When NaNCO [No. 160] is calculated with DFT (r2SCAN), the mean atomic volume is 13.8 Å3/atom. Measurements on it find a volume of 13.93 Å³/atom (diffraction).